{"formula": "Th3U2Sb4", "sg": "P63/mcm", "xc": "r2SCAN+rVV10", "energy of formation [eV per atom]": -0.80}
{"formula": "Ti3Ni20Si6", "sg": "Fm-3m", "xc": "r2SCAN", "density [g/cm³]": 7.33, "energy above competing phases [meV/atom]": 106, "cohesive energy [eV/atom]": 5.08, "states at Fermi level [per eV per atom]": 0.29}
{"formula": "Rb4BiAs3", "sg": "C2221", "xc": "r2SCAN+rVV10", "energy of formation [eV per atom]": -0.54}
{"formula": "lithium tungstate", "sg": "I-4", "xc": "PBE", "net moment [μB per atom]": 0.00}
{"formula": "Heusler Ni2TiGa", "sg": "Fm-3m", "xc": "r2SCAN", "shear modulus [GPa]": 56, "Young's modulus [GPa]": 153}
{"formula": "LiTbAl6", "sg": "Fm-3m", "xc": "the learned potential PET-OMat, at its own relaxed structure and not DFT's", "volume in a learned potential, at its own relaxed structure [Å³ per atom]": 18.47, "formation energy in a learned potential, at its own relaxed structures [eV per atom]": -0.231, "energy above rivals in a learned potential, at its own relaxed structures [meV per atom]": 34}
{"formula": "Cr3Te4", "sg": "R-3m", "xc": "r2SCAN+rVV10", "remark": "the magnetic order is undecided", "net moment [μB per atom]": 1.43, "experiment": "Cr3Te4 (monoclinic, C2/m): saturation moment per atom 0.986 μB"}
{"formula": "FeCo3", "sg": "Pm-3m", "xc": "r2SCAN", "net moment [μB per atom]": 2.04}
{"formula": "Rb3Au2I5", "sg": "C2/m", "xc": "PBE", "energy of formation [eV per atom]": -0.91}
{"formula": "MnTh2GeO3", "sg": "P4/nmm", "xc": "r2SCAN", "energy of formation [eV per atom]": -2.90}
{"formula": "NbMnP", "sg": "Pnma", "xc": "PBE", "largest atomic moment [μB]": 1.50, "magnetisation [T]": 0.00, "size of the spin polarisation at Fermi level [%]": 0.0, "lead of parallel spins over the best other order [meV per magnetic atom]": -19, "experiment": "ordered moment 1.2 μB (for Mn)"}
{"formula": "AsHBr2", "sg": "P21", "xc": "rVV10", "volume [Å³ per atom]": 23.8}
{"formula": "NaAgPO4", "sg": "Pccm", "xc": "r2SCAN", "volume [Å³ per atom]": 15.0}
{"formula": "Hg3Au2S4", "sg": "Pban", "xc": "r2SCAN+rVV10", "density [g/cm³]": 8.66, "energy above competing phases [meV/atom]": 39, "cohesive energy [eV/atom]": 2.60}
{"formula": "MgNbI6", "sg": "F222", "xc": "r2SCAN+rVV10", "net moment [μB per atom]": 0.00}
{"formula": "Sr4Fe2O7", "sg": "C2/m", "xc": "r2SCAN+U", "lead of parallel spins over the best other order [meV per magnetic atom]": -235}